[RPBE//rev-vdW-DF2] orthorhombic TiSi₂(101) (space group Fddd, #70), axes: 4.8 × 8.3 × 8.5 Å (remark: not checked against measurements): WF = 4.1 eV [lab value: TiSi2 (Fddd): work function 3.95 eV]
[optB88-vdW//rev-vdW-DF2] tetragonal CuAl₂(211) (space group I4/mcm, #140), outer planes as cut: Al/Al/Al/Al at depths of 0.0/0.3/0.4/0.7 Å, axes: 6.0 × 6.0 × 4.9 Å (remark: not checked against measurements): WF = 4.3 eV
[optB88-vdW//rev-vdW-DF2] tetragonal ZrAl₃(112) (space group I4/mmm, #139), outer planes as cut: Al2/AlZr/Al2/AlZr at depths of 0.0/0.7/1.3/2.0 Å, axes: 4.0 × 4.0 × 17.3 Å (remark: not checked against measurements): WF = 4.3 eV [lab value: ZrAl3 (phase not stated): work function 3.31 eV (1400 K, approximate)]
[r2SCAN+rVV10] Ta/Mo(110) surface alloy with 0.25 ML Ta in the top layer (remark: the added element's arrangement is assumed): WF = 4.8 eV
[RPBE//rev-vdW-DF2] RuAl (space group Pm-3m), (211) surface (remark: not checked against measurements): WF = 4.4 eV
[optB88-vdW//rev-vdW-DF2] monoclinic CuAl(110) (space group C2/m, #12), outer planes as cut: Cu/Cu/Al/Cu at depths of 0.0/0.4/0.6/1.0 Å, axes: 12.1 × 4.1 × 6.9 Å (remark: not checked against measurements): WF = 4.6 eV
[RPBE//rev-vdW-DF2] orthorhombic HfSi(111) (space group Pnma, #62), outer planes as cut: Si/Si/Hf/Si at depths of 0.0/0.4/1.0/1.2 Å, axes: 6.9 × 3.8 × 5.2 Å (remark: not checked against measurements): WF = 4.5 eV
[r2SCAN+rVV10//rev-vdW-DF2] tetragonal Al₃Ti(101) (space group I4/mmm, #139), outer planes as cut: Al/Al/Ti/Al at depths of 0.0/0.9/1.8/2.6 Å, axes: 3.8 × 3.8 × 8.6 Å (remark: not checked against measurements): WF = 4.1 eV
[r2SCAN+rVV10//rev-vdW-DF2] orthorhombic NiSi(201) (space group Pnma, #62), outer planes as cut: Si/Ni/Si/Ni at depths of 0.0/0.4/0.5/0.6 Å, axes: 5.2 × 3.4 × 5.6 Å (remark: not checked against measurements): WF = 4.8 eV [lab value: NiSi (Pnma): work function 4.84 eV]
[RPBE on rescaled PBEsol geometries] NiSi₂(110), fluorite structure, unreconstructed, terrace ending in a whole Si-Ni-Si layer, vicinal to (111), second lowest-energy edge termination in PBEsol at midway chemical potentials, whose least coordinated atom is Ni with 4 neighbours, with 1 fewer Si atom per period than the crystal and its terraces would have (remark: not checked against measurements): WF = 4.5 eV
[rev-vdW-DF2] TiSi (space group Pnma), (110) surface, outer planes as cut: Si/Si/Ti/Ti at depths of 0.0/0.3/0.7/1.2 Å, axes: 6.5 × 3.6 × 5.0 Å (remark: not checked against measurements): WF = 5.1 eV
[optB88-vdW//rev-vdW-DF2] Ni2Si (space group Pnma), (100) surface, outer planes as cut: Ni/Ni/Ni/Ni at depths of 0.0/0.6/1.1/1.7 Å, axes: 5.0 × 3.7 × 7.0 Å (remark: not checked against measurements): WF = 4.8 eV [lab value: Ni2Si (Pnma): work function 4.94 eV]
[r2SCAN+rVV10//rev-vdW-DF2] Al3Ta (space group I4/mmm), (103) surface, outer planes as cut: Al/Ta/Al/Al at depths of 0.0/0.6/1.1/1.7 Å, axes: 3.8 × 3.8 × 8.6 Å (remark: not checked against measurements): WF = 4.5 eV [lab value: Al3Ta (phase not stated): work function 3 eV (1500 K, approximate)]
[r2SCAN+rVV10] (100) surface of Rh (remark: the program warned about an electronic state): WF = 5.2 eV
[DFT-PBEsol] hexagonal Co (space group P6₃/mmc, #194), cleavage through a sheet of Te on Co sites in the (0001) plane, 4.78 Te per nm² or 1 per 4 primitive cells of the plane, neutral cell, cut between atomic planes 1.98 Å apart, with Te on the relaxed surface after cleaving: WF (of the face with Te) = 4.4 eV
[optB88-vdW//rev-vdW-DF2] hexagonal Pd₂Si(0001) (space group P6̄2m, #189), outer planes as cut: Pd3Si/Pd3Si2/Pd3Si/Pd3Si2 at depths of 0.0/1.7/3.5/5.2 Å (remark: not checked against measurements): WF = 4.9 eV [lab value: Pd2Si (P-62m): work function 5.1 eV (approximate mid-value of reported values)]
[DFT-PBEsol] cubic NiAl(210) (space group Pm3̄m, #221), unreconstructed, vicinal to (110), lowest-energy edge termination in PBEsol at midway chemical potentials, whose least coordinated atom is Al with 8 neighbours, with 0.5 more Al atoms per period than the crystal and its terraces would have (remark: not checked against measurements): WF = 4.4 eV [lab value: NiAl (CsCl structure (B2), Pm-3m): work function 4.81 eV ((110) face, photoemission low-energy cutoff)]
[r2SCAN+rVV10] Hf(0001) (remark: the slab's magnetism may be an artefact): WF = 4.3 eV
[DFT-PBEsol] Ir(111) with 0.25 ML of adsorbed N (remark: the added element's arrangement is assumed): WF = 5.8 eV
[rev-vdW-DF2] Rh2Si (space group Pnma), (111) surface, outer planes as cut: Rh/Rh/Si/Si at depths of 0.0/0.2/0.3/0.5 Å, axes: 5.5 × 3.9 × 7.4 Å (remark: not checked against measurements): WF = 5.0 eV
[r2SCAN+rVV10//rev-vdW-DF2] VSi2 (space group P6222), (11-20) surface, outer planes as cut: V2Si2/Si2/VSi2/V2Si4 at depths of 0.0/0.1/1.2/2.3 Å (remark: not checked against measurements): WF = 4.4 eV [lab value: VSi2 (P6222): work function 3.2 eV (298 K)]
[DFT-PBEsol] Cu(111) with Ag in a quarter of its top layer (remark: the added element's arrangement is assumed): WF = 4.9 eV
[optB88-vdW//rev-vdW-DF2] cubic Mo₃Si(211) (space group Pm3̄n, #223), outer planes as cut: Mo2Si2/Mo2/Mo2/Mo2Si2 at depths of 0.0/0.5/1.5/2.0 Å (remark: not checked against measurements): WF = 4.3 eV
[optB88-vdW//rev-vdW-DF2] cubic CoSi(301) (space group P2₁3, #198), outer planes as cut: Co/Co/Co/Co at depths of 0.0/0.2/0.3/0.5 Å (remark: not checked against measurements): WF = 4.7 eV [lab value: CoSi (P213): work function 4.87 eV (polycrystal)]